Computed values

hybrid DFT (HSE06) predicts that a neutral missing Pt atom (V_Pt) (site 1 of 3) in tetragonal Sr₂Pt₄AlSi₃ (P-4m2) (30-atom supercell, referenced to the pure elements) (remark: doubtful: it includes the strain energy of another functional's geometry) has a formation energy of 2.02 eV.
DFT-PBEsol predicts that an In-for-Mg substitution (In_Mg) in orthorhombic ordered Mg₀.₂₅Zn₀.₇₅S (Pmm2) (sublattice concentration 1/4) has a cell spin magnetic moment of 0.923 μB and a maximum local spin moment of 0.227 μB.
hybrid DFT (HSE06) predicts that a neutral missing Ge atom (V_Ge) in orthorhombic BaRh₃Ge₂ (Imma) (36-atom supercell, referenced to the pure elements) (remark: doubtful: it includes the strain energy of another functional's geometry) has a formation energy of 3.33 eV.
DFT (LDA) gives Pd substituting for Sn in Au5Sn (R32) (1 in 4) (remark: doubtful) a near-Fermi-level density of states (DOS, window half-width ≈ 0.4 eV) of 0.364 states/eV per atom.
DD-r2SCANH gives a neutral P interstitial in In3Ga2Al3P8 (Pm) (32-atom cell) (remark: doubtful) a theoretical largest spacing between adjacent energy levels near the Fermi level of 0.448 eV, a cell spin magnetic moment of 1 μB and a maximum local spin moment of 0.201 μB.
MACE-MPA-0 (machine-learned potential) gives orthorhombic Ni₆Co₂Cu₃Al (Immm) an E_form of -0.08 eV/atom.
DFT-PBEsol gives hexagonal SrPdP (11-20) (P6₃/mmc) (film 6.1 angstroms in thickness) a near-Fermi-level density of states (DOS, window half-width ≈ 0.2 eV) of 0.990 states/eV per atom.
hybrid DFT (HSE06) predicts that neutral antisite Ti on the Si sublattice (Ti_Si) (7-fold site) in monoclinic TiCoNi₂Si₂ (P2₁/m) (24 atoms per supercell) has a near-Fermi-level density of states (DOS, window half-width ≈ 0.4 eV) of 0.398 states/eV per atom.
SCAN+rVV10 predicts that monoclinic NbCuTe₂ (010) (P2₁/m) (film 7.5 angstroms in thickness) (remark: doubtful: it includes the strain energy of another functional's geometry) has a surface energy per unit area of 0.74 J m⁻².
DFT (r2SCAN) gives neutral antisite In on the Ni sublattice (In_Ni) (next to 2 Au, 3 In and 3 Sn) in trigonal InAuNiSn (P3m1) (36 atoms per supercell) an average outward breathing displacement of the defect's nearest neighbours of 0.208 Å and a maximum host-atom displacement Δr_max of 0.254 Å.
hybrid DFT (HSE06) predicts that a neutral Nb-on-Rh antisite in NbRhSi (Pnma) (24-atom cell) has a near-Fermi-level density of states (DOS, window half-width ≈ 0.4 eV) of 0.346 states/eV per atom.
AM05 gives a Hf-for-Sc substitution (Hf_Sc) in cubic BaScO₃ (Pm-3m) (sublattice concentration 1/8) a near-Fermi-level density of states (DOS, window half-width ≈ 0.4 eV) of 0.936 states/eV per atom.
As measured, Cu3PSe4 (Pmn21) has an optical gap of 1.4 eV (at room temperature, by diffuse reflectance, on a powder). r2SCAN-L gives enargite-type Cu₃PSe₄ (remark: doubtful) a theoretical largest spacing between adjacent energy levels near the Fermi level of 0.315 eV.
hybrid DFT (HSE06) predicts that tetragonal VPt₃Zn₂ (P4/mmm) has a theoretical energy band gap of 0.00 eV.
DFT-PBEsol gives tetragonal IrZn₈ (I4/mmm) a near-Fermi-level density of states (DOS, window half-width ≈ 0.2 eV) of 0.291 states/eV per atom.
optB88-vdW predicts that a neutral O interstitial defect (Oᵢ) in trigonal SnGe₂Te₃ (P3m1) (24 atoms per supercell) has a theoretical largest spacing between adjacent energy levels near the Fermi level of 0.271 eV and a theoretical E_LUMO − E_HOMO of 0.060 eV.
DFT (LDA) predicts that an O-for-C substitution (O_C) (site 2 of 3) in monoclinic Ti₆C₅F (C2/m) (sublattice concentration 1/20) (remark: doubtful: it includes the strain energy of another functional's geometry) has an energy of substitution of -4.15 eV.
DFT-PBEsol predicts that a slab model of the (11-20) surface of SrAu₂AgAl₂ (around 9 Å in thickness) has a near-Fermi-level density of states (DOS, window half-width ≈ 0.2 eV) of 0.494 states/eV per atom.
hybrid DFT (HSE06) gives FeCu2Al4 (I4/mmm) a near-Fermi-level density of states (DOS, window half-width ≈ 0.4 eV) of 0.351 states/eV per atom, a polycrystalline shear modulus in the Voigt-Reuss-Hill approximation of 75.68 GPa, an isotropic Young's modulus in the Voigt–Reuss–Hill (VRH) scheme of 188.7 GPa, an elastic tensor component C11 of 241.8 GPa, an elastic tensor component C12 of 50.39 GPa and an elastic tensor component C13 of 83.84 GPa.
DFT-PBEsol predicts that trigonal TlMnSbI₆ (11-20) (P312) (film 11.3 angstroms in thickness) has a surface energy per unit area of 0.14 J m⁻².
PET-OMat-S (machine-learned potential) gives a Sn-for-Si substitution (Sn_Si) in cubic CrMnIrSi (F-43m) (sublattice concentration 1/8) an energy of substitution of 1.79 eV.
EV93 predicts that a freestanding sheet of monoclinic CuGeO₃ (C2/m) (number of layers: 1) (remark: not the ground state) has a magnetization M of 0.20 μB per atom.
DFT-PBEsol gives a Ge-for-Ga substitution (Ge_Ga) (next to 4 P) in monoclinic In₅Ga₂P₅As₂ (Cm) (sublattice concentration 1/6) (remark: doubtful) an energy of substitution of 1.05 eV.
rMS-RPBEl gives the (10-10) surface of HfMo2N3 (P6322) (8.7 Å film) (remark: doubtful: it includes the strain energy of another functional's geometry) a surface energy per unit area of 2.30 J m⁻².